Calculated properties

cubic Co$_3$Fe$_5$ (space group Im$\bar{3}$m, No. 229), (111) plane strained biaxially by -3% by CHGNet 0.3.0 (machine-learned potential) -> strain energy 18.09 meV/atom, mean in-plane stress (negative in compression) -8.887 GPa
quartz-type gallium orthophosphate, under 16 GPa by DFT-LDA -> unit-cell edge length a 4.375 Å, cell length c 10.52 Å, crystallographic density D$_x$ 4.705 g/cm^3, mean nearest-neighbour distance 1.570 Å, shortest center-to-vertex distance in the O coordination polyhedron 1.526 Å, longest O bond length in the first coordination shell 1.528 Å [observed: GaPO4 (P3121) at ambient pressure: a = 4.873, c = 11.032 Å (173 K, diffraction); GaPO4 (trigonal, P3121) at ambient pressure: density 3.567 g/cm³]
monoclinic NiPtSi$_2$ (space group P2$_1$, No. 4), under biaxial strain of +3% in the (001) plane, other dimensions fixed by DFT (PBE) (remark: doubtful) -> strain energy 27.98 meV/atom
Ag6ZnMg (space group P4/mmm) by PET-OMAD-S (machine-learned potential) -> heat of formation -0.10 eV atom⁻¹
orthorhombic MoHfAg$_2$F$_{12}$ (space group Cmmm, No. 65), ε_[010] = -1%, uniaxial by PBE0 (remark: doubtful: the step to a band edge, which was taken from another method's bands, may not hold here) -> calculated band-gap energy 1.42 eV
trigonal IrRuBr$_6$ (space group P$\bar{3}$1m, No. 162) by PBE+D3(BJ) -> volume 26.6 Å3/atom
monoclinic V$_2$MnCuS$_7$ (space group C2, No. 5) by PET-OMat-S (machine-learned potential) -> lowest zone-centre optic mode frequency (negative when imaginary) 51.76 cm-1
hexagonal RbO (space group P$\bar{6}$2m, No. 189) by DFT (PBEsol) -> volume 20.6 Å3/atom
orthorhombic Ni$_2$LaDyC$_4$ (space group Amm2, No. 38), (001) plane strained biaxially by +2.4% by SevenNet-l3i5 (machine-learned potential) -> strain energy 9.259 meV/atom, mean in-plane stress (negative in compression) 4.638 GPa
monoclinic ZnMgO$_2$ (space group Pm, No. 6) by r2SCAN meta-GGA -> volume 11.8 Å3/atom
PtPdCo2Si4 (space group Pm), -3% uniaxial strain along [010], other dimensions held by optB88-vdW (remark: doubtful: it includes the strain energy of another functional's geometry) -> strain energy 15.03 meV/atom
trigonal Lu$_2$Ge$_2$O$_5$ (space group P$\bar{3}$m1, No. 164) by DFT (PBE) -> effective mass of electrons 0.36 mₑ
monoclinic Zr$_2$HfO$_6$ (space group C2, No. 5), ε_[100] = -2.4%, uniaxial by r2SCAN+rVV10 -> effective mass of electrons 0.62 mₑ
hexagonal molybdenum phosphide (space group P6$_3$/mmc, No. 194) by DFT-LDA -> volume 14.0 Å3/atom [observed: MoP (P-6m2): volume 14.35 Å³/atom (diffraction)]
hexagonal AlTi$_6$SiC$_4$ (space group P$\bar{6}$m2, No. 187) by DFT (PBEsol) -> density of states N(E) averaged over approximately E$_F$ ± 0.4 eV 0.316 states/eV per atom
tetragonal HfZrN$_2$ (space group P4/mmm, No. 123) by MACE-MPA-0 (machine-learned potential) -> incompressibility 267 GPa
orthorhombic Al$_3$PAsSb (space group Imm2, No. 44) by GW (G₀W₀@PBE) -> calculated smallest direct gap 1.863 eV
monoclinic MoFe$_2$Sm$_2$Ge$_4$ (space group P2$_1$/c, No. 14) by DFT (PBE) (remark: 4f levels left out) -> calculated gap between occupied and unoccupied bands at the sampled k-points (may overestimate the band gap, reported as 0 below 0.1 eV) 0.00 eV
orthorhombic InGaPSb (space group Pmm2, No. 25), (001) plane strained biaxially by +1% by PET-OMAD-S (machine-learned potential) -> lowest zone-centre optic mode frequency (negative when imaginary) 56.91 cm-1
orthorhombic TaAu$_3$S$_2$Te$_2$ (space group Cmm2, No. 35), (010) plane strained biaxially by -1.6% by DFT (PBE) -> effective mass of electrons 0.24 mₑ
rhombohedral Sn$_5$Ni$_5$Mn$_4$Sc (space group R3m, No. 160) by DFT (PBE) -> volume 17.5 Å3/atom
rhombohedral CoNiSi$_4$ (space group R$\bar{3}$m, No. 166), under 1.5 GPa by r2SCAN meta-GGA -> density of states N(E) averaged over approximately E$_F$ ± 0.2 eV 0.165 states/eV per atom
Cr4Tl13Sb4 (space group I-4m2) by DFT (PBE) -> volume 29.2 Å3/atom
wurtzite GaN (space group P63mc) by DFT (PBE) (remark: without LO-TO splitting) -> maximum zone-center phonon frequency (no LO-TO splitting) 654 cm-1 [observed: highest zone-centre phonon 692 cm⁻¹ (300 K, inelastic x-ray scattering)]
orthorhombic ScB$_2$N$_3$ (space group Fmm2, No. 42) by vdW-DF-cx -> effective mass of electrons 0.49 mₑ
tetragonal HgCdTe$_2$ (space group P4/mmm, No. 123) by PET-OMat-S (machine-learned potential) -> volume 28.9 Å3/atom
monoclinic Zn$_3$MgO$_4$ (space group Cm, No. 8), ε_[001] = +0.5%, uniaxial by DFT (PBE) -> directionally averaged hole effective mass (harmonic mean) 0.647 mₑ, strain energy 0.110 meV/atom, uniaxial stress (tension positive) 0.563 GPa
hexagonal Ru$_6$ZrSrSi$_4$ (space group P6/mmm, No. 191) by DFT (PBEsol) -> density of states N(E) averaged over approximately E$_F$ ± 0.4 eV 0.833 states/eV per atom
anatase-type zirconium oxide by B3LYP -> calculated smallest direct gap 6.118 eV [observed: ZrO2 (monoclinic, P21/c): smallest direct gap 5.3 eV (electron energy loss spectroscopy)]
orthorhombic Sn$_4$Cu (space group Ccce, No. 68), ε_[010] = -1%, uniaxial by DFT (PBEsol) -> longest Sn bond length in the first coordination shell 3.293 Å
tetragonal Ga$_3$PAs$_2$ (space group I$\bar{4}$m2, No. 119) by DFT-LDA -> volume 21.3 Å3/atom
trigonal Al$_3$As$_2$Sb (space group P3m1, No. 156) by PET-OMat-S (machine-learned potential) -> C$_{44}$ 30.18 GPa, Poisson's ratio ν$_H$ in the Hill approximation 0.258, Vickers hardness (empirical model) 5.141 GPa, polycrystalline longitudinal sound velocity 5.241 km s⁻¹, aggregate shear-wave velocity V$_S$ 2.994 km s⁻¹, Debye temperature (elastic) 335.7 K